[LAK] rhombohedral SnAl2GeO6 (space group R3) (remark: doubtful: it includes the strain energy of another functional's geometry): ΔHf = -2.2 eV/atom
[PET-OMat-S (machine-learned potential)] tetragonal InPbTe2 (space group P4/mmm): ΔHf = -0.3 eV/atom
[SevenNet-0 (machine-learned potential)] CdMgGa4O8 (space group F-43m): ΔHf = -1.9 eV/atom
[PBE] NaI (space group Fm-3m) (remark: doubtful: it includes the strain energy of another functional's geometry): ΔHf = -1.4 eV/atom [expt.: formation enthalpy = -287.7 kJ/mol (compiled standard enthalpy)]
[SCAN] rhombohedral Li3InGa (space group R3m) (remark: doubtful: it includes the strain energy of another functional's geometry): ΔHf = -0.4 eV/atom
[SevenNet-0 (machine-learned potential)] PbTiO3 (space group I4/mcm): ΔHf = -2.3 eV/atom [expt.: PbTiO3 (P4mm): formation enthalpy = -1194 kJ/mol (298 K, Kubaschewski's thermochemical tables)]
[PBEsol] orthorhombic ordered Si0.25Ge0.75 (space group Cmcm): ΔHf = 0.0 eV/atom
[MACE-MPA-0 (machine-learned potential)] monoclinic ordered Ga0.5Al0.5As (space group Cm): ΔHf = -0.4 eV/atom